First-principles data

osmium sesquisilicide (space group Pbcn) was studied in r²SCAN0, where its lattice constant a equals 11.101 Å, its lattice constant b equals 8.898 Å and its lattice constant c equals 5.552 Å. Experiment gives it a = 11.094, b = 8.927, c = 5.551 Å (diffraction, on the paper's own axes).
tetragonal thallium indium ditelluride (space group I4/mcm) was studied in DFT (PBEsol), where its formation energy equals -0.33 eV per atom.
Within RPBE, Tl4PbTe3 (space group I4/mcm) is found to have a formation energy of -0.35 eV per atom.
CsCuZrS3 (space group Cmcm) was studied in r²SCAN-L, where its formation energy equals -1.45 eV per atom.
Mn5Si3-type Zr5Si3 (space group P63/mcm) was studied in r²SCAN+D3, where its volume equals 19.0 Å³ per atom. In experiments on it, the volume is 18.71 Å³/atom (diffraction).
Within evGW0, Na3Sn2ClF6 (space group R-3c) (r2SCAN-optimized structure) is found to have a computed band gap of 6.08 eV. As measured, it has an optical gap of 3.88 eV (UV-vis-NIR diffuse reflectance edge).
Within vdW-DF3-opt2, rhombohedral perovskite praseodymium aluminate is found to have an isotropic shear modulus of 118 GPa, an isotropic Young's modulus of 295 GPa, an isotropic Poisson's ratio of 0.250, an elastic constant C11 of 355 GPa, an elastic constant C12 of 134 GPa and an elastic constant C13 of 96.8 GPa.
Within HSEsol, aluminum oxychloride (space group Pmmn) is found to have a computed band gap of 7.37 eV.
layered perovskite lanthanum dititanate (space group P21) was studied in r²SCAN+D3, where its electronic permittivity equals 5.20.
Within vdW-DF-cx, K2CuGa3Se6 (space group C2/c) is found to have a computed least direct gap of 1.21 eV.
Within r²SCAN0, potassium dimolybdate (space group P-1) is found to have an electronic permittivity of 2.92.
orthorhombic iron diselenide was studied in DFT-LDA, where its lattice constant a equals 4.685 Å, its lattice constant b equals 5.644 Å and its lattice constant c equals 3.517 Å. Measurements on it find a = 4.804, b = 5.784, c = 3.586 Å (diffraction, on the paper's own axes).
Within an optimally tuned hybrid, C-type scandium oxide (r2SCAN-optimized structure) is found to have a computed band gap of 6.45 eV. Measurements on it find a band gap of 6.0 eV (cubic).
alpha-scandium was studied in PBE+D3, where its elastic constant C33 equals 108 GPa, its elastic constant C44 equals 32.8 GPa and its elastic constant C66 equals 34.5 GPa. Experiment gives it a C33 of 107 GPa (hexagonal, single crystal, 298 K), a C44 of 27.7 GPa (hcp, single crystal, 298 K) and a C66 of 29.8 GPa (hcp, 300 K).
Sc5Pb3 (space group P63/mcm) was studied in optB86b-vdW, where its lattice constant a equals 8.484 Å and its lattice constant c equals 6.128 Å. As measured, Sc5Pb3 (P63/mcm) has a = 8.467, c = 6.158 Å (diffraction).
Within PBE0, K3Cu3Th2S7 (space group Cmcm) (on the r2SCAN structure) is found to have a computed band gap of 3.04 eV. In experiments on it, the optical gap is 2.49 eV (at an unstated temperature, by optical spectroscopy).
Within r²SCAN+D3, zinc-blende indium phosphide (space group F-43m) is found to have a formation energy of -0.36 eV per atom. In the lab, it shows a formation enthalpy of -22 kcal/mol.
zinc-blende silver iodide (at the r2SCAN+rVV10 geometry) was studied in r²SCAN+rVV10 with independent particles and HSE06's gap, where its electronic permittivity equals 4.61. Experiment gives it an electronic permittivity of 4.72 (zinc blende).
Within PET-OMATPES (a learned potential that was trained on r²SCAN), at its own relaxed structure and not DFT's, MgZn2-type HfAl2 is found to have a formation energy of -0.51 eV per atom.
Within revPBE+D3, NaInSe2 (space group R-3m) is found to have a lattice constant a of 3.963 Å and a lattice constant c of 20.494 Å. Experiment gives it a = 3.972, c = 20.89 Å (CsCl2I type).
Cs3Cu2I5 (space group Pnma) was studied in DFT (PBEsol), where its computed band gap equals 2.46 eV. As measured, Cs3Cu2I5 (Pnma) has an optical gap of 4.25 eV (as the lowest-energy peak, at 10 K, by photoluminescence excitation spectroscopy, on a single crystal).
Within HSEsol, Cr2GeC MAX phase (space group P63/mmc) is found to have a lattice constant a of 3.000 Å and a lattice constant c of 12.268 Å. Measurements on it find a = 2.95, c = 12.08 Å (MAX phase).
Within PBE+U, gadolinium orthoferrite perovskite (remark: of the electrons alone, at long wavelengths) is found to have a refractive index of 2.57 and a birefringence of 0.0685.
galena (PbS) (space group Fm-3m) was studied in r²SCAN+rVV10, where its formation energy equals -0.67 eV per atom. Experimentally, it has a formation enthalpy of -98.32 kJ/mol, or -0.5095 eV/atom (single crystal, 298.15 K).